Calculated properties

Q: What does r²SCAN+rVV10 give for silver(II) hexafluoroantimonate (space group P1̄)?
A: The average volume per atom is 13.7 Å³ per atom.
Experiment gives it a volume of 14.65 Å³/atom (diffraction).

Q: What does r²SCAN with spin–orbit coupling give for holes in Hg2SnSiP4 (space group I-4) (remark: The undoped crystal's own electrons and holes change the coefficient by 10 μV/K or more up to 10¹⁸ per cm³ at 900 K, and the second set's often at heavier doping and lower temperature too. Those values hang on the gap, and on giving electrons and holes the same relaxation time. r2SCAN usually makes a gap too narrow. HSE06 gives these bands a gap of 1.17 eV)?
A: The S (900 K, doping 1e+18 cm⁻³) is 460 μV K⁻¹, the S (900 K, doping 1e+19 cm⁻³) is 509 μV K⁻¹, the S (900 K, doping 1e+20 cm⁻³) is 318 μV K⁻¹ and the S (900 K, doping 1e+21 cm⁻³) is 143 μV K⁻¹.